CdCN2 in R-3m, [11-20], [1-100] shear strain component = +3.6% by r2SCAN (remark: without LO-TO splitting) → highest optical phonon frequency at Γ 2043 cm⁻¹
MgHg2Se3 in P63mc by PBEsol (remark: without LO-TO splitting) → highest optical phonon frequency at Γ 278 cm⁻¹
PbNb2O6 in C2/m by SOGGA (remark: without LO-TO splitting) → highest optical phonon frequency at Γ 821 cm⁻¹
La2AuAg3 in Pmm2, at p = 2 GPa by PET-OMat-S (machine-learned potential) (remark: without LO-TO splitting) → highest optical phonon frequency at Γ 162 cm⁻¹
Rb2PdS2 in Immm, under uniaxial strain of +0.5% in the [100] direction by r2SCAN (remark: without LO-TO splitting) → highest optical phonon frequency at Γ 315 cm⁻¹
Rh2In3 in P-3m1, at p = 16 GPa by HSE06 (remark: without LO-TO splitting) → highest optical phonon frequency at Γ 243 cm⁻¹
LaZnGaAl2 in Imm2 by PBEsol (remark: without LO-TO splitting) → highest optical phonon frequency at Γ 347 cm⁻¹
PbHOBr in P63mc by SevenNet-l3i5 (machine-learned potential) (remark: without LO-TO splitting) → highest optical phonon frequency at Γ 3587 cm⁻¹
TiVCo2As2 in P-4m2 by r2SCAN (remark: without LO-TO splitting) → highest optical phonon frequency at Γ 305 cm⁻¹
Sc2MnIr2Sn in P-3m1 by PBEsol (remark: without LO-TO splitting) → highest optical phonon frequency at Γ 265 cm⁻¹
Cd4HgSe5 in R3m, at 8 GPa by PET-OMat-S (machine-learned potential) (remark: without LO-TO splitting) → highest optical phonon frequency at Γ 220 cm⁻¹
InSb-I, under uniaxial strain of +2% in the [110] direction by r2SCAN (remark: without LO-TO splitting) → highest optical phonon frequency at Γ 174 cm⁻¹; vs experimental value: unstrained InSb (zincblende, F-43m): highest zone-centre phonon = 179.6 cm⁻¹ (300 K, polarized micro-Raman)
Cd4SnS5 in I4/mmm, at p = 1 GPa by PBEsol (remark: without LO-TO splitting) → highest optical phonon frequency at Γ 268 cm⁻¹
Ti3WN2 in Imm2 by PET-OMat-S (machine-learned potential) (remark: without LO-TO splitting) → highest optical phonon frequency at Γ 650 cm⁻¹
ordered Pt2Ge0.5Si0.5 in P4/mmm by PBEsol (remark: without LO-TO splitting) → highest optical phonon frequency at Γ 389 cm⁻¹
ZrGe2CuN in P4/mmm by HSE06 (remark: without LO-TO splitting) → highest optical phonon frequency at Γ 589 cm⁻¹